Simulation summary

## alpha-VSr2O4 [I4/mmm], +0.8% biaxial strain in the (100) plane
MACE-MPA-0 (machine-learned potential) results
V/N: 13.9 Å³ per atom
experiment: unstrained VSr2O4 (I4/mmm): volume 13.22 Å³/atom (diffraction)

## Cu5Sc [F-43m]
r²SCAN-L results
D(E) averaged from about 0.2 eV below to about 0.2 eV above E_F: 0.609 states/eV per atom